AlGaInSb3 (11-20) (P3m1), 4.4 Å film; PBE+D3(BJ); computed band gap 1.10 eV
Li2NbO6Ta (0 1 0) (Amm2), 6.6 Å film; DFT (LDA); IP 7.99 eV
AlBN2 (P3m1), substitutional Sc impurity at the Al site (site 1 of 2), under -2% of biaxial strain in the (0001) plane (on the ordered crystal's own axes), 1 in 8; DFT-PBEsol; ΔE_sub 1.66 eV
LaRu4P12 (Im-3), neutral Xe interstitial, 34-atom cell; DFT-r2SCAN; DOS near EF (about ±0.4 eV) 0.125 states/eV per atom
AlN (Fm-3m); LAK; computed minimum direct band gap 6.881 eV; vs lab value: AlN (F-43m): smallest direct gap 5.93 eV (film, spectroscopic ellipsometry)
wurtzite AlAs (P63mc), (11-20) surface, 10.0 Å film; DFT-PBEsol; IP 5.47 eV; vs lab value: AlAs (F-43m): ionisation energy 6 eV
GaIn3O6 (R3), substitutional Si impurity at the Ga site, 1 in 4; DFT (LDA); lattice parameter a 5.340 Å; lattice parameter c 14.04 Å; average distance from the impurity site to the 6 nearest atoms 1.837 Å; change in average atomic volume -0.508 %
SSn2Te (11-20) (R-3m), 6.4 Å film; DFT-PBEsol; mean nearest-neighbour (NN) spacing 2.829 Å; separation of the film's two opposite outermost atomic planes 4.358 Å; shortest interatomic distance 2.725 Å
GeSi3TiZr (1 0 0) (C2), 6.5 Å film; DFT (LDA); surface energy per unit area 1.89 J/m2
ZrTa2C3 (P-3m1), neutral H interstitial, 24-atom cell, from the pure elements; SevenNet-l3i5 (machine-learned potential); formation enthalpy 1.70 eV
GaSbSe2Te (Cm), two-dimensional crystal, 1 layer; PBE+D3(BJ); cleavage energy Ecl 0.32 J/m2
LiCuS (P42/mmc), (101) surface, 6.4 Å film; PBE+D3 (remark: doubtful: it includes the strain energy of another functional's geometry); surface energy per unit area 0.78 J/m2
Ge3Si2Sn (I-4m2), neutral Si self-interstitial, 54-atom cell; DFT-PBEsol; maximum atomic displacement in the host lattice 0.101 Å
Al2PbS4 (Cccm), neutral F interstitial defect, 28-atom cell, from the pure elements; DFT-PBEsol; formation enthalpy -1.39 eV
Mn3Ge (Pm-3m), (111) surface, 4.1 Å film; WC; DOS near EF (about ±0.2 eV) 0.940 states/eV per atom; spin polarization around the Fermi energy 30.47 %; highest spin moment of any atom 0.926 Bohr magnetons
Pt2Mo-type Ni2V (1 1 0) (Immm), 10.3 Å film; DFT-PBEsol; vacuum work function 4.95 eV
As4CdSeTl4 (R3m); DFT-PBE; density ρ 6.839 g/cm^3; mean nearest-neighbour (NN) spacing 2.724 Å; lattice parameter a 4.487 Å; lattice parameter c 54.66 Å; avg. distance from Tl to its 4 NNs 2.748 Å
HfO5W (Pm), substitutional F impurity at the O site (site 5 of 5), 1 in 20; DFT-r2SCAN; DOS near EF (about ±0.4 eV) 0.055 states/eV per atom
GeSi (11-20) (P-3m1), 9.9 Å film, hydrogen-capped; DFT-HSE06; IP 4.97 eV
monoclinic LiO2Y; DFT-PBEsol; lattice parameter a 6.154 Å; unit-cell parameter b 6.092 Å; lattice parameter c 6.250 Å; density ρ 4.162 g/cm^3; mean nearest-neighbour (NN) spacing 1.988 Å; ∠(a, c) of the conventional cell 119.5 deg; vs lab value: a = 6.116, b = 6.189, c = 6.197 Å (structure determination, on the paper's own axes); LiO2Y (phase not stated): density 4.12 g/cm³
HgZnS2 (R3m), neutral S vacancy (next to 4 Zn), 32-atom cell, from the pure elements; optB88-vdW (remark: doubtful: it includes the strain energy of another functional's geometry); formation enthalpy 3.78 eV
AlGaO3 (11-20) (R3c), 4.9 Å film; PBEsol+D3(BJ); IP 6.81 eV
S4Sc6Se3Te2, two-dimensional crystal; DFT-PBE; IP 6.17 eV
AlN5Sc4 (I4/m); PET-OMAD-S (machine-learned potential); elastic constant C44 167.4 GPa; Hill-averaged Poisson ratio 0.198; longitudinal wave speed cL in a polycrystal 9.850 km/s; transverse sound velocity vt of the polycrystalline aggregate 6.044 km/s; elastic-constant Debye temperature TD 903.4 K
MgSSeZn (P3m1); HSE06@PBE; computed minimum direct band gap 2.932 eV
CoGe4La4Mn7 (R3m); PET-OMat-S (machine-learned potential); volume per atom 19.4 Å3/atom
Pb2SeTe (11-20) (R-3m), 4.4 Å film; DFT (LDA); IP 4.92 eV
NbP (Imm2), substitutional Se impurity at the P site (site 1 of 2), under +0.75% of biaxial strain in the (100) plane, 1 in 18; DFT-PBEsol; ΔE_sub 0.44 eV
AlAsInSb (R3m), neutral Sb-on-As antisite, 28-atom cell, from the pure elements; PET-OMat-S (machine-learned potential); formation enthalpy 0.47 eV
hcp Zn; DFT-r2SCAN; DOS near EF (about ±0.4 eV) 0.180 states/eV per atom
Ag2GaInTe4 (I-4); DFT-r2SCAN; Hill shear modulus 16.23 GPa; aggregate Young's modulus Y (VRH) 43.35 GPa; mixing enthalpy with respect to I-42d AgInTe2 and I-42d AgGaTe2 1.654 meV/atom; Hill-averaged Poisson ratio 0.336; longitudinal wave speed cL in a polycrystal 3.352 km/s; transverse sound velocity vt of the polycrystalline aggregate 1.666 km/s
MoTe4W (Pmma); rev-vdW-DF2; volume per atom 26.5 Å3/atom